DFT results

Q: What does SevenNet-0 (machine-learned potential) give for La5TiIn2N2 in I4/mmm?
A: The lowest q = 0 optical phonon frequency ν_opt (minus sign if imaginary) is -62.92 1/cm.

Task: estimate the optB88-vdW result for Ba2SrSc in P4mm, No. 99.
Answer: volume per atom 45.8 Å^3/atom

When unstrained CdAs2 (I4122) is measured, the band gap is 0.99 eV (300 K, optical absorption).
Task: estimate the HSE06 result for CdAs2 in I4122, No. 98 (-2.4% strain along [110], no Poisson relaxation).
Answer: calculated energy band gap 0.90 eV

Task: estimate the PET-OMAD-S (machine-learned potential) result for Mg2SnTe3 in Immm, No. 71.
Answer: G_VRH 27.26 GPa, Young's modulus (Voigt–Reuss–Hill average) 67.97 GPa, Poisson's ratio (Hill) 0.247, polycrystalline P-wave velocity 3.825 km/s, transverse wave speed cT in a polycrystalline solid 2.218 km/s and Debye temperature from elastic constants 242.8 K

Experimentally, TiO2 (P42/mnm) has a formation enthalpy of -932 kJ/mol (rutile, 298 K).
Task: estimate the vdW-DF-cx result for rutile (TiO2).
Answer: ΔEf -3.40 eV per atom

Task: estimate the LDA result for InYScAl in F-43m, No. 216.
Answer: ΔEf -0.48 eV per atom

Task: estimate the HSE06+D3 result for Be2F3I in Cm, No. 8.
Answer: volume per atom 20.2 Å^3/atom

When unstrained SiS2 (bulk chain structure of edge-sharing tetrahedra, Ibam) is measured, the highest zone-centre phonon is 630 cm⁻¹ (Raman).
Task: estimate the optB88-vdW result for CdI2-type SiS2 (+2.25% strain along [11-20], no Poisson relaxation) (remark: without LO-TO splitting).
Answer: highest optical phonon frequency at Γ 539 1/cm

Task: estimate the r2SCAN result for Ba2Ga3Si in P6/mmm, No. 191 ((11-20) biaxial strain, ε = -1%).
Answer: volume per atom 27.4 Å^3/atom

Q: What does PBEsol give for ScAlF6 in Fm-3m, No. 225 (remark: without LO-TO splitting)?
A: The highest optical phonon frequency at Γ is 673 1/cm.

Q: What does LDA give for Cs2I2S5O in Cm?
A: The directionally averaged hole effective mass (harmonic mean) is 1.269 m_e.

Task: estimate the r2SCAN+D4 result for LiSb3O4I2 in Amm2, No. 38 (remark: doubtful: it includes the strain energy of another functional's geometry).
Answer: ΔEf -1.35 eV per atom